SevenNet-0 (machine-learned potential) run on YNiCu in No. 51, +1% biaxial strain in the (100) plane (remark: doubtful: it relaxed to a cell whose proportions differ from the given one's by over 8%) finished: strain energy E_s = 0.485 meV/atom, average of the two in-plane principal stresses (tension taken as positive) = 0.438 GPa
r2SCAN run on CrC in Cmcm finished: DOS within ~0.2 eV of E_F = 0.548 states/eV per atom, average band velocity magnitude at E_F = 3.825 10⁵ m/s
HSE06 run on Nb3Mn8Zn in No. 156 finished: calculated band gap E_g = 0.00 eV
PET-OMat-S (machine-learned potential) run on NiAu8 in No. 139, +2% uniaxial strain along [100] finished: strain energy E_s = 0.402 meV/atom, σ (uniaxial, tension positive) = 0.343 GPa
GLLB-SC run on Mg2PbH6 in No. 162 finished: hole conductivity effective mass (directional harmonic mean) = 0.490 m₀
MACE-MPA-0 (machine-learned potential) run on CoPtRu6Si8 in Pm finished: lowest zone-centre optic mode frequency (negative when imaginary) = 75.40 cm-1
SOGGA11 run on Lu2Ir5B4 in Fmmm finished: average volume per atom = 13.8 A^3/atom
r2SCAN run on PtGa in No. 221 finished: density ρ = 14.78 g/cm3, average distance from each atom to its closest neighbor = 2.684 Å, cell parameter a = 3.099 Å, ⟨d⟩ from the Ga site to its 8 NNs = 2.684 Å
PBEsol run on KHgTe in No. 12 (remark: doubtful) finished: total (electronic + ionic) dielectric constant = 18.8
rev-vdW-DF2 run on Ca2CrI6 in No. 162, at 1 GPa finished: net magnetization = 0.44 μB per atom
r2SCAN run on Nb5Ir7 in No. 25, +1.2% uniaxial strain along [010] finished: longest Ir bond length in the first coordination shell = 2.956 Å, ⟨ε_⊥⟩ = -0.334 %
r2SCAN run on BaFeCoP2 in No. 119 finished: average volume per atom = 17.6 A^3/atom
r2SCAN run on Ni2In3 in No. 164, -0.75% uniaxial strain along [11-20] finished: cell parameter a = 4.380 Å, unit-cell edge length c = 5.323 Å, density ρ = 8.718 g/cm3, average distance from each atom to its closest neighbor = 2.632 Å, d_min(Ni–first shell) = 2.629 Å, longest Ni bond length in the first coordination shell = 2.962 Å [experiment: unstrained Ni2In3 (P-3m1): a = 4.39 Å (experimental value quoted from a crystallographic compilation)]
PBEsol run on AgFe2GaTe4 in No. 1 (remark: not the ground state) finished: average volume per atom = 27.5 A^3/atom
PBEsol run on Ti3Ir2NiIn2Si in No. 38 finished: average volume per atom = 15.3 A^3/atom
PET-OMat-S (machine-learned potential) run on PdO2F in No. 20 finished: K_0 = 40 GPa
r2SCAN run on Mo2Ru3 in No. 156, +0.75% uniaxial strain along [0001] finished: cell parameter a = 2.740 Å, unit-cell edge length c = 22.25 Å, density ρ = 11.36 g/cm3, average distance from each atom to its closest neighbor = 2.692 Å, d_min(Mo–first shell) = 2.686 Å, longest Mo bond length in the first coordination shell = 2.961 Å
PBEsol run on Cu2CdSnS4 (CCdTS) in No. 25 finished: average volume per atom = 20.9 A^3/atom
r2SCAN run on Mn2NiSn3 in No. 65 finished: DOS within ~0.2 eV of E_F = 0.655 states/eV per atom, spin polarization ratio near the Fermi energy = -22.91 %, G_Hill = 34.31 GPa, Hill-averaged Young's modulus = 86.63 GPa, maximum local spin moment = 3.677 Bohr magnetons, Poisson's ratio (Voigt–Reuss–Hill average) = 0.262
SCAN run on Ti5MoRh4 in No. 123 (remark: doubtful: it includes the strain energy of another functional's geometry) finished: ΔH_f = -0.77 eV atom⁻¹
HSE06 run on Ca4PbO5 in No. 79 finished: calculated lowest direct band-gap energy E_dir = 3.494 eV
PBEsol run on vacancy-ordered double perovskite Rb2SeBr6 in No. 225, at 8 GPa finished: average volume per atom = 25.0 A^3/atom
PBEsol run on CoPt2Ni8 in No. 12, -1% biaxial strain in the (010) plane finished: cell parameter a = 12.68 Å, unit-cell parameter b = 3.625 Å, unit-cell edge length c = 5.607 Å, density ρ = 12.32 g/cm3, average distance from each atom to its closest neighbor = 2.420 Å, d_min(Co–first shell) = 2.414 Å
r2SCAN run on Rh2CoPtAl4 in R-3m, +2% biaxial strain in the (0001) plane (remark: doubtful) finished: average volume per atom = 13.6 A^3/atom